HSE06@PBE run on rhombohedral Zr7Sr2O16 [R-3, No. 148] finished: theoretical electronic band gap = 6.0 eV
GGA-PBE run on triclinic WNaOH3 [P-1, No. 2] finished: theoretical electronic band gap = 0.0 eV
GGA-PBE run on monoclinic Al3Zn2 [C2/m, No. 12], biaxially strained by -1% in the (100) plane finished: theoretical electronic band gap = 0.0 eV
WC run on CrNbCSi [R3m] finished: theoretical electronic band gap = 0.0 eV
PBE+rVV10L run on cubic SnBaO3, +0.75% strain applied along the [110] axis finished: theoretical electronic band gap = 0.4 eV [experiment: unstrained SnBaO3 (cubic perovskite, Pm-3m): band gap 3.17 eV (single crystal, 5 K, optical absorption)]
r²SCAN run on Pt2WTe6, 2D slab finished: theoretical electronic band gap = 0.0 eV
r²SCAN run on pyrophanite (MnTiO3) (remark: not the ground state) finished: theoretical electronic band gap = 1.7 eV
GGA-PBEsol run on rhombohedral ordered Mg0.5Zn0.5SnO3 [R3, No. 146], biaxially strained by +1.2% in the (0001) plane finished: theoretical electronic band gap = 1.8 eV
GW (G₀W₀@PBE) run on corundum-type Ga2O3 finished: theoretical electronic band gap = 4.5 eV [experiment: band gap 5.1 eV (α, corundum)]
GGA-PBE run on rhombohedral Zr4SiO10 [R-3m, No. 166], in the unit cell of Zr4TiO10 finished: theoretical electronic band gap = 2.6 eV
HSE06@PBE run on CsCl-type RbCl, biaxially strained by +1.2% in the (110) plane finished: theoretical electronic band gap = 6.3 eV [experiment: unstrained RbCl (NaCl type, Fm-3m): band gap 8.2 eV]
GGA-PBEsol run on hexagonal HfSrO3 [P63/mmc, No. 194] finished: theoretical electronic band gap = 3.7 eV [experiment: HfSrO3 (cubic perovskite, Pm-3m): band gap 6.1 eV]